First-principles data

DFT (PBE) predicts that Sn3Si2C3 [Amm2] (remark: without LO-TO splitting) has a top optical phonon of 1129 cm⁻¹.
DFT (PBEsol) predicts that Co4InLiSe8 [F-43m] (remark: without LO-TO splitting) has a top optical phonon of 332 cm⁻¹.
DFT (PBEsol) predicts that AlPt3 [Pm-3m] (remark: without LO-TO splitting) has a top optical phonon of 223 cm⁻¹.
Stillinger-Weber (force field) gives ZnHgSeTe [R3m] (remark: without LO-TO splitting) a top optical phonon of 291 cm⁻¹.
SevenNet-0 (machine-learned potential) gives C15 Mn2Zr (remark: without LO-TO splitting) a top optical phonon of 252 cm⁻¹.
DFT (LDA) predicts that BaSrCl4 [P4/mmm] (remark: without LO-TO splitting) has a top optical phonon of 217 cm⁻¹.
DFT (PBE) predicts that SiSn [R-3m] (+1% biaxial strain in the (11-20) plane) (remark: without LO-TO splitting) has a top optical phonon of 424 cm⁻¹.
DFT (PBEsol) predicts that CrLi2O4 [Cmcm] (remark: without LO-TO splitting) has a top optical phonon of 957 cm⁻¹.
PET-MAD-S 1.6 (machine-learned potential) predicts that ZnSnSe2 [R-3m] (remark: without LO-TO splitting) has a top optical phonon of 162 cm⁻¹.
Experimentally, NbC (Fm-3m) has a zone-centre TO phonon of 17 THz, or 567 cm⁻¹ (zone-centre optical mode, TO and LO not distinguished). DFT (PBE) predicts that NbC [P-6m2] (remark: without LO-TO splitting) has a top optical phonon of 484 cm⁻¹.
DFT (PBEsol) gives NbWO4 [Cmmm] (remark: without LO-TO splitting) a top optical phonon of 696 cm⁻¹.
DFT (PBEsol) predicts that GaAlP2 [R3m] (-3.6% biaxial strain in the (0001) plane) (remark: without LO-TO splitting) has a top optical phonon of 470 cm⁻¹.
DFT (r2SCAN) predicts that Ga3PSb2 [Imm2] (-1.2% biaxial strain in the (010) plane) (remark: without LO-TO splitting) has a top optical phonon of 354 cm⁻¹.
MACE-MPA-0 (machine-learned potential) gives Ga3AlAu4O8 [P-3m1] (remark: without LO-TO splitting) a top optical phonon of 615 cm⁻¹.
PET-OMAD-S (machine-learned potential) predicts that B2 AgMg (+3% uniaxial strain along [110], other dimensions held) (remark: without LO-TO splitting) has a top optical phonon of 212 cm⁻¹.
DFT (PBE) gives LiHTa2O6 [R3] (remark: without LO-TO splitting) a top optical phonon of 1233 cm⁻¹.
PBE+D3(BJ) predicts that moncheite (PtTe2) (-2% biaxial strain in the (10-10) plane) (remark: without LO-TO splitting) has a top optical phonon of 176 cm⁻¹.
DFT (PBEsol) predicts that SnAuMgLi [F-43m] (remark: without LO-TO splitting) has a top optical phonon of 303 cm⁻¹.
DFT (PBE) gives ZnCdS2 [P-4m2] (remark: without LO-TO splitting) a top optical phonon of 291 cm⁻¹.
MACE-MPA-0 (machine-learned potential) predicts that rock-salt SnSb (+1% uniaxial strain along [001], other dimensions held) (remark: without LO-TO splitting) has a top optical phonon of 58 cm⁻¹.
DFT (r2SCAN) predicts that HfKPBr2 [P-6m2] (remark: without LO-TO splitting) has a top optical phonon of 323 cm⁻¹.
PBEsol+D3(BJ) predicts that SrBaO2 [P4/mmm] (remark: without LO-TO splitting) has a top optical phonon of 296 cm⁻¹.
Experiment gives unstrained SrC2 (I4/mmm) a highest zone-centre phonon of 1847 cm⁻¹ (powder, Raman). PET-OMAD-S (machine-learned potential) gives tetragonal SrC2 [I4/mmm] (+1.5% uniaxial strain along [110]) (remark: without LO-TO splitting) a top optical phonon of 1856 cm⁻¹.
MACE-MPA-0 (machine-learned potential) predicts that theta-TaN [P-6m2] (-2.4% biaxial strain in the (0001) plane) (remark: without LO-TO splitting) has a top optical phonon of 495 cm⁻¹.
SevenNet-0 (machine-learned potential) gives Sn2Rb2O3 [R-3m] (on the lattice of K2Sn2O3) (remark: without LO-TO splitting) a top optical phonon of 596 cm⁻¹.
PET-OMat-S (machine-learned potential) gives Hg6PbS7 [R3m] (remark: without LO-TO splitting) a top optical phonon of 262 cm⁻¹.
DFT (PBE) predicts that a 2D slab of CuBr2 (remark: without LO-TO splitting) has a top optical phonon of 232 cm⁻¹.
In experiments on Ga2S3 (Cc), the highest zone-centre phonon is 411 cm⁻¹ (powder, infrared spectroscopy). DFT (PBE) gives Ga2S3 [R-3c] (remark: without LO-TO splitting) a top optical phonon of 345 cm⁻¹.
MACE-MPA-0 (machine-learned potential) gives Pb2ZrBa3O9 [P4/mmm] (remark: without LO-TO splitting) a top optical phonon of 638 cm⁻¹.
AM05 gives CsLiCrO4 [F-43m] (+3% biaxial strain in the (111) plane) (remark: without LO-TO splitting) a top optical phonon of 953 cm⁻¹.
MACE-MPA-0 (machine-learned potential) predicts that NbTaN2 [P-6] (remark: without LO-TO splitting) has a top optical phonon of 550 cm⁻¹.
SevenNet-l3i5 (machine-learned potential) predicts that Co9Al2Ge [P-3m1] (remark: without LO-TO splitting) has a top optical phonon of 299 cm⁻¹.